Simulation summary

TlNbSi2 (P63mc)
functional: PET-MAD-S 1.6 (machine-learned potential)
volume: 19.9 Å3/atom

IrAl (P3m1), -2% isotropic strain within the (0001) plane
functional: GGA-PBE
volume: 14.2 Å3/atom

MnFeCo (I4mm), -2% axial strain in the [110] direction
functional: GGA-PBEsol
remark: doubtful
volume: 10.1 Å3/atom

BaCuF4 (Cmc21), +3% isotropic strain within the (001) plane
functional: MACE-MPA-0+D3(BJ) (machine-learned potential)
volume: 15.4 Å3/atom
measured: unstrained BaCuF4 (Cmc21): volume = 14.46 Å³/atom (diffraction)

Hf2ZrTiO8 (Pmm2), at 3 GPa
functional: DFT-LDA
volume: 10.2 Å3/atom

CoNi3Si8 (Pmmm), +1% isotropic strain within the (001) plane
functional: GGA-PBE
volume: 13.4 Å3/atom

La2TaNbN4 (P-6m2)
functional: PET-OMat-S (machine-learned potential)
volume: 13.6 Å3/atom

SnZn6O7 (Imm2)
functional: GGA-PBE
volume: 13.3 Å3/atom

KGaSe2 (I-42d)
functional: RPBE
volume: 32.3 Å3/atom

CuPt-ordered InAlP2
functional: PET-OMAD-S (machine-learned potential)
volume: 22.8 Å3/atom

Hf5C4N (R-3m), +2.4% isotropic strain within the (0001) plane
functional: GGA-PBEsol
volume: 12.5 Å3/atom

NaYS2 (R-3m)
functional: r2SCAN meta-GGA
volume: 22.6 Å3/atom
measured: volume = 22.49 Å³/atom (302 K, diffraction)

HfTiCSi (Pmn21), -1.2% biaxial strain in the (001) plane
functional: PET-OMAD-S (machine-learned potential)
volume: 12.9 Å3/atom

double perovskite Ba2ScNbO6 (Fm-3m)
functional: SevenNet-0 (machine-learned potential)
volume: 14.5 Å3/atom

Ga5BAs6 (P3m1)
functional: PET-OMat-S (machine-learned potential)
volume: 22.1 Å3/atom

Mg2SSe (P-4m2), +1% axial strain in the [110] direction
functional: WC
volume: 24.3 Å3/atom